Computed values

Task: estimate the PBE result for Ni (space group Im-3m).
Answer: volume per atom 11 Å³/atom
As measured, Ni (Fm-3m) has a volume of 10.94 Å³/atom (diffraction).

Task: estimate the rVV10 result for trigonal Sc$_{2}$AlN$_{3}$ (space group P$\bar{3}$m1) (+1% uniaxial strain along [11-20]).
Answer: volume per atom 11 Å³/atom

Q: What does PET-OMAD-S (machine-learned potential) give for trigonal MgCdSSe (space group P3m1) (-2.4% biaxial strain in the (10-10) plane)?
A: The volume per atom is 25 Å³/atom.

Q: What does PET-OMat-S (machine-learned potential) give for orthorhombic TlGaSeTe (space group Fmmm) (-2% uniaxial strain along [100])?
A: The volume per atom is 30 Å³/atom.

Q: What does PBE give for monoclinic Pt$_{2}$Ni$_{2}$GeSi$_{3}$ (space group Pm) (+2% biaxial strain in the (100) plane)?
A: The volume per atom is 14 Å³/atom.

Task: estimate the PBE result for ErCr2Fe10 (space group Immm).
Answer: volume per atom 13 Å³/atom

Q: What does LAK give for hexagonal Pd$_{2}$BiSb (space group P$\bar{6}$m2)?
A: The volume per atom is 24 Å³/atom.

Task: estimate the PBE result for t-hafnium dioxide.
Answer: volume per atom 11 Å³/atom
Experiment gives HfO2 (P21/c) a volume of 11.53 Å³/atom (diffraction).

Q: What does PBEsol give for tetragonal CdHgS$_{2}$ (space group P$\bar{4}$m2) (-2.25% biaxial strain in the (001) plane)?
A: The volume per atom is 25 Å³/atom.

Q: What does PET-OMat-S (machine-learned potential) give for monoclinic Hf$_{2}$ZrNiSi$_{4}$ (space group Pm)?
A: The volume per atom is 16 Å³/atom.

Q: What does rev-vdW-DF2 give for trigonal W$_{2}$Ta$_{2}$Se$_{3}$Te$_{5}$ (space group P3m1)?
A: The volume per atom is 24 Å³/atom.

Task: estimate the SevenNet-0 (machine-learned potential) result for orthorhombic InGa$_{2}$AlSb$_{4}$ (space group Pmm2) (-2.25% biaxial strain in the (100) plane).
Answer: volume per atom 31 Å³/atom

Q: What does PBEsol give for Sc2CuSiN4 (space group P-6m2)?
A: The volume per atom is 11 Å³/atom.

Q: What does r2SCAN give for monoclinic Hg$_{4}$SSe$_{2}$Te (space group Cm)?
A: The volume per atom is 30 Å³/atom.

Task: estimate the PBE result for K2PdC2 (space group P-3m1).
Answer: volume per atom 25 Å³/atom

Q: What does MACE-MPA-0 (machine-learned potential) give for BaHfP2 (space group R-3m) (at 1.5 GPa)?
A: The volume per atom is 24 Å³/atom.